Calculated properties

At the DFT (PBEsol) level, Pt2Cu3 (R-3m, no. 166) shows a V/N of 13.1 A^3/atom.

At the rVV10 level, HfPtSSe3 (Pm, no. 6) (remark: without LO-TO splitting) shows a highest Γ-point phonon frequency of 353 cm-1.

According to BEEF-vdW, RuIrCo (P3m1, no. 156) has a net magnetic moment μ of 0.60 μB per atom.

At the DFT (PBEsol) level, Ag5Cu3 (I4mm) (-3% uniaxial strain along [100], other dimensions held) shows a computed bandgap energy of 0.00 eV.

At the hybrid DFT (HSE06) level, Ag2MnSnS4 (I-4) shows an average electron effective mass of 0.23 m₀.

At the PET-OMat-S (machine-learned potential) level, RhBO3 (R-3c, no. 167) (remark: without LO-TO splitting) shows a highest Γ-point phonon frequency of 1255 cm-1.

According to TPSS, KZrTe2 (R3m) (remark: doubtful: it includes the strain energy of another functional's geometry) has a heat of formation of -1.00 eV/atom.

According to DFT (PBEsol), NiWAs2 (P6_3/mmc, no. 194) has an elastic tensor component C33 of 309.1 GPa, an elastic tensor component C44 of 136.6 GPa, an isotropic Poisson ratio (VRH) of 0.283, a polycrystalline longitudinal elastic wave velocity v_l of 5.293 km/s, a transverse sound velocity v_t of the polycrystalline aggregate of 2.912 km/s and a Debye temperature derived from elastic moduli of 392.3 K.

At the r2SCAN+D3(BJ) level, CuBi (Pmma, no. 51) (+2% (001) biaxial strain) shows a lattice parameter a of 5.215 angstrom, a b-axis lattice constant of 4.291 angstrom, a cell length c of 7.845 angstrom, a theoretical density of 10.31 g/cc, an average nearest-neighbor distance of 2.657 angstrom and a shortest Cu–neighbor distance in the first coordination shell of 2.591 angstrom. As measured, CuBi (orthorhombic, Co2InTb type, Pmma) has a = 5.189, b = 4.231, c = 7.867 Å (100 K, Pmma setting, synchrotron powder XRD, on the paper's own axes).

At the DFT (r2SCAN) level, VCrB2 (Amm2) (on the lattice of TiVB2) shows a computed bandgap energy of 0.00 eV.

According to DFT (PBEsol), BaPd2 (P6/mmm, no. 191) has a bulk modulus K of 64 GPa.

At the WC level, Ta2Cd (Fmmm, no. 69) shows an electronic density of states near the Fermi level (within about 0.2 eV) of 0.714 states/eV per atom and an average Fermi velocity of 4.474 10⁵ m/s.

According to SOGGA, NaPdTl2F6 (I4/mmm, no. 139) has a V/N of 15.5 A^3/atom.

According to hybrid DFT (HSE06), Bi2InO4F (C2/m, no. 12) (+1.6% (001) biaxial strain) has a computed minimum vertical band gap of 3.406 eV and a median ħω of optical transitions of 7.505 eV.

At the EAM (force field) level, W2MoCo2Ni7 (C2/m, no. 12) (-4.5% (010) biaxial strain) shows a strain energy per atom of 24.51 meV per atom and a mean biaxial stress (tension positive) of 1.002 GPa.

According to SevenNet-l3i5 (machine-learned potential), VCr2MgB4 (Pmmm, no. 47) has a heat of formation of -0.48 eV/atom.